DFT results

When Al2PoTe2 (#44) is calculated with DFT-PBEsol (remark: without LO-TO splitting), the highest phonon wavenumber at q = 0 (without LO–TO splitting) is 328 cm-1.
When calcium magnesium nickel selenide (CaMg2NiSe4) (#69) is calculated with DFT-PBEsol (remark: doubtful: it relaxed to a cell whose proportions differ from the given one's by over 8%), the computed E_g is 0.13 eV.
When magnesium beryllium zinc oxide (MgBeZn2O4) (#121) is calculated with DFT-PBEsol, the static relative permittivity is 8.1.
When ZnGa2AsPO7 (R3) is calculated with DFT-r2SCAN, the E_f is -1.68 eV/atom.
When Hf2GeSiO8 (#82) is calculated with DFT-r2SCAN, the electron effective mass is 1.40 m_0.
We ran DFT-r2SCAN on gamma-Ti3O5 (C2/c) (-1.2% uniaxial strain along [100]) and found that its computed E_g is 0.00 eV. Experimentally, unstrained Ti3O5 (C2/m) has a band gap of 0.3 eV (single crystal, 295 K, onset of optical conductivity from polarized reflectivity).
When C2H6N10O2 (#2) is calculated with TASK (remark: doubtful), the hole effective mass (harmonic mean over directions) is 5.451 m_0.
We ran DFT-r2SCAN on Hf4C2AsSe (P-6m2) (-0.75% biaxial strain in the (0001) plane) and found that its average volume per atom is 15.6 Å³ per atom.